DFT results

At the PBE level, GaIn2P2As (P3m1) shows a formation energy of -0.29 eV/atom.

At the BLYP level, trigonal MgCd$_2$SeTe$_2$ (P3m1) (-2.4% uniaxial strain parallel to [1$\bar{1}$00]) shows an E(ε) − E(0) of 2.581 meV per atom and a longitudinal stress in uniaxial tension (+) or compression (−) of -0.943 GPa.

Experimentally, MgSiO3 (enstatite, Pbca) has a band gap of 8.8 eV (300 K, normal-incidence specular reflectance). According to HSE06@PBE, akimotoite (magnesium metasilicate) has a calculated band gap of 7.69 eV.

According to PBEsol, Sr2HfTiO6 (P4/mmm) (at 5 GPa) has an electron effective mass of 0.61 mₑ.

According to bond-order (force field), Cd3SeTe2 (P3m1) (-0.5% uniaxial strain along [1-100]) has an atomic volume of 31.7 A^3/atom.

At the r2SCAN+D3(BJ) level, tetragonal Zn$_3$S$_2$Te (I$\bar{4}$m2) (remark: doubtful) shows a m$_h$* (harmonic average over directions) of 0.327 mₑ.

According to rSCAN, an atomically thin sheet of ordered Hf$_{0.5}$Zr$_{0.5}$Se$_2$ (under an in-plane biaxial strain of +2%) has a conduction band minimum below the vacuum level of 5.10 eV.

According to rev-vdW-DF2, orthorhombic ordered Ta$_{0.5}$Nb$_{0.5}$N (Pmm2) (remark: doubtful: it includes the strain energy of another functional's geometry) has an energy relative to the P$\bar{6}$m2 ordering with 25% unlike pairs of -1.819 meV per atom.

When unstrained Ta2O5 (Amm2) is measured, the band gap is 4.0 eV (powder, diffuse reflectance). According to PBE0@PBE, orthorhombic Ta$_2$O$_5$ (tantalum pentoxide) (Cmmm) ((010)-plane biaxial strain: +2.4%) has a calculated minimum direct band gap of 4.851 eV.

At the LDA level, trigonal ScGaAl$_2$N$_4$ (P3m1) shows a m$_h$* (harmonic average over directions) of 0.766 mₑ.

At the r2SCAN level, orthorhombic ZrTiSiGe (Pmm2) (remark: doubtful: it includes the strain energy of another functional's geometry) shows a formation energy of -0.55 eV/atom.

At the WC level, trigonal ordered Sn$_{0.25}$Si$_{0.25}$Ge$_{0.5}$ (P3m1) shows a density of states within about 0.2 eV of the Fermi energy of 0.063 states/eV per atom.

At the LDA level, trigonal ordered Cd$_{0.8}$Hg$_{0.2}$Se (P3m1) (P3m1 configuration, 10% heteroatomic pairs) shows an atomic volume of 27.7 A^3/atom.

According to HSE06@PBE, an atomically thin sheet of BiSb$_3$Se$_3$Te$_3$ (uniaxial ΔL/L$_0$ = +1% along the in-plane direction orthogonal to a shortest lattice vector) has a calculated band gap of 1.21 eV.

According to PET-OMat-S (machine-learned potential), trigonal Ti$_4$Ta$_2$CN (P$\bar{3}$m1) has an atomic volume of 14.2 A^3/atom.

At the PET-OMAD-S (machine-learned potential) level, AgIn2Sn2 (I4/mmm) (+2% uniaxial strain along [110]) shows an atomic volume of 23.9 A^3/atom.